Computed values

crystal & symmetry & system & theory & calculated band gap [eV] & measured \\
\hline
delta-TiH$_{2}$ & Fm$\bar{3}$m, cubic & (110) face, 14.1 Å film & LDA & 0.0 & bulk TiH2 (Fm-3m): band gap = 0 eV (metallic, no gap) \\
vanadium cobalt boride (VCoB$_{2}$) & I$\bar{4}$m2, tetragonal & - & r²SCAN & 0.0 & - \\